DFT results

Task: estimate the vdW-DF2 result for LuY2Cu (P4/mmm).
Answer: formation energy -0.12 eV/atom

Task: estimate the DFT (PBEsol) result for calcium pyroniobate (Cmc2_1).
Answer: formation energy -2.99 eV/atom
Measurements on Ca2Nb2O7 (P21) find a formation enthalpy of -3346 kJ/mol (298.15 K).

Q: What does PET-OMat-S (machine-learned potential) give for ZrPtGa5 (P4/mmm)?
A: The formation energy is -0.49 eV/atom.

Task: estimate the MS0 result for ordered Mg0.5Zn0.5La (Fm-3m).
Answer: formation energy -0.18 eV/atom

Q: What does DFT (PBEsol) give for CaLa2ZrO6 (R3)?
A: The formation energy is -3.42 eV/atom.

Q: What does mBEEF give for TaAlPt4 (F-43m)?
A: The formation energy is -0.36 eV/atom.

Task: estimate the PET-MAD-S 1.6 (machine-learned potential) result for trilithium antimonide (Fm-3m).
Answer: formation energy -0.73 eV/atom

Task: estimate the DFT (PBEsol) result for Hf2Si (I4/mcm).
Answer: formation energy -0.80 eV/atom
As measured, it has a formation enthalpy of -190 kJ/mol (298 K).

Task: estimate the PET-OMAD-S+D3(BJ) (machine-learned potential) result for YZnNS (R-3m).
Answer: formation energy -1.04 eV/atom

Q: What does PET-OMat-S (machine-learned potential) give for ordered Hf1.5Zr0.5Pd (P4mm)?
A: The formation energy is -0.52 eV/atom.

Task: estimate the PET-OMat-S (machine-learned potential) result for TiNi2Ga (P4/mmm).
Answer: formation energy -0.42 eV/atom
In the lab, TiNi2Ga (Fm-3m) shows a formation enthalpy of -170 kJ/mol (298 K, direct reaction calorimetry).

Task: estimate the MACE-MPA-0 (machine-learned potential) result for Ca2AuGa3 (Cm).
Answer: formation energy -0.63 eV/atom